{"compound": "Pt₂Al₃", "space_group": "P-3m1, #164", "method": "GGA-PBEsol", "lattice constant a [Å]": 4.2044, "lattice constant c [Å]": 5.1843, "lab value": "a = 4.207, c = 5.173 Å (Ni2Al3 type, powder XRD with LaB6 standard)"}
{"compound": "CaZnSn", "space_group": "P63mc", "method": "r²SCAN", "lattice constant a [Å]": 4.644, "lattice constant c [Å]": 7.581, "lab value": "a = 4.621, c = 7.643 Å"}
{"compound": "Zn/Zr co-substituted wurtzite GaN with cation-site fractions of 25% Zn and 25% Zr", "system": "no applied stress, one SQS realization with cell contents Ga₂₄Zn₁₂Zr₁₂N₄₈", "method": "DFT-LDA", "remark": "not checked against measurements", "lattice constant a [Å]": 3.289, "lattice constant c [Å]": 5.133}
{"compound": "h-BN-like AlN with 12.5% Sc substitution on the cation sublattice, layers constrained to be planar", "system": "no applied stress, one SQS realization with cell contents Al₄₂Sc₆N₄₈", "method": "DFT-LDA", "lattice constant a [Å]": 3.329, "lattice constant c [Å]": 4.143}
{"compound": "wurtzite AlN with Sc on 16.7% of the cation sites, with the dopants filling whole columns along c", "system": "stress-free, Al40Sc8N48 cell", "method": "DFT-LDA", "lattice constant a [Å]": 3.163, "lattice constant c [Å]": 4.948}
{"compound": "CaPdIn", "space_group": "Pnma, #62", "system": "c > a > b", "method": "r²SCAN", "lattice constant a [Å]": 7.302, "lattice constant b [Å]": 4.403, "lattice constant c [Å]": 8.443}
{"compound": "polar orthorhombic (Pca21) ZrO2 with Ga on 3.12% of the cation sites and Ta on 3.12% of the cation sites", "system": "stress-free, one quasi-random Zr30GaTaO64 cell", "method": "r²SCAN", "remark": "not checked against measurements", "lattice constant a [Å]": 5.288, "lattice constant b [Å]": 5.059, "lattice constant c [Å]": 5.087}
{"compound": "wurtzite-structure GaN with 4.17% of its cation sites occupied by B", "system": "(0001) film, in-plane biaxial strain 0%, a single quasi-random Ga₄₆B₂N₄₈ configuration", "method": "r²SCAN", "remark": "not checked against measurements", "lattice constant a [Å]": 3.158, "lattice constant c [Å]": 5.144}
{"compound": "Zn/Zr co-substituted wurtzite AlN with cation-site fractions of 8.33% Zn and 8.33% Zr", "system": "(0001) film, in-plane biaxial strain 0%, a single quasi-random Al₄₀Zn₄Zr₄N₄₈ configuration", "method": "r2SCAN+rVV10", "remark": "not checked against measurements", "lattice constant a [Å]": 3.165, "lattice constant c [Å]": 5.012}
{"compound": "Zr-substituted anatase TiO₂ (1 Zr on Ti sites per 8 formula units)", "system": "fully relaxed, P-42m, axes of the ideal anatase cell, a ≤ b", "method": "GGA-PBEsol", "remark": "not checked against measurements", "lattice constant a [Å]": 3.796, "lattice constant b [Å]": 3.796, "lattice constant c [Å]": 9.721, "volume per formula unit [Å³]": 35.01}
{"compound": "layered hexagonal (held flat) ZnO with Be on 16.7% of the cation sites", "system": "stress-free, one quasi-random Zn40Be8O48 cell", "method": "GGA-PBEsol", "remark": "not checked against measurements", "lattice constant a [Å]": 3.264, "lattice constant c [Å]": 4.646}
{"compound": "layered hexagonal AlN co-doped with 16.7 cat% Mg and 8.33 cat% Ta, held flat", "system": "in-plane cell vectors of the wurtzite phase's (0001) plane scaled by -1% biaxial strain, one special quasi-random Al₃₆Mg₈Ta₄N₄₈ cell", "method": "r²SCAN", "remark": "not checked against measurements", "lattice constant a [Å]": 3.152, "lattice constant c [Å]": 4.503}
{"compound": "zinc-blende AlP", "space_group": "F-43m", "method": "HSE06 (as a correction to r2SCAN forces)", "lattice constant a [Å]": 5.470, "lab value": "a = 5.42 Å (zinc blende)"}
{"compound": "wurtzite AlN with Sr on 4.17% of the cation sites and Si on 4.17% of the cation sites", "system": "stress-free, one quasi-random Al44Sr2Si2N48 cell", "method": "GGA-PBEsol", "remark": "not checked against measurements", "lattice constant a [Å]": 3.138, "lattice constant c [Å]": 5.027}
{"compound": "rutile TiO₂ with 2 Sc_Ti and 1 V_O per 8-f.u. cell", "system": "film orientation: (110), biaxial strain: +2%, configuration: lowest-energy found, space group: Imm2, axes: ideal rutile (a ≤ b)", "method": "r2SCAN+rVV10", "remark": "not checked against measurements; for one orientation of the dopants", "lattice constant a [Å]": 4.652, "lattice constant b [Å]": 4.652, "lattice constant c [Å]": 3.118, "volume per formula unit [Å³]": 33.72, "largest deviation of a cell angle from 90° [degrees]": 1.6}
{"compound": "rutile TiO₂ supercell (8 formula units) with 1 Hf substituting for Ti", "system": "(001)-oriented film under +2% biaxial strain, space group C2, axes of the ideal rutile cell with a ≤ b", "method": "r2SCAN+rVV10", "remark": "not checked against measurements", "lattice constant a [Å]": 4.713, "lattice constant b [Å]": 4.713, "lattice constant c [Å]": 2.956, "volume per formula unit [Å³]": 32.83, "largest deviation of a cell angle from 90° [degrees]": 0.5}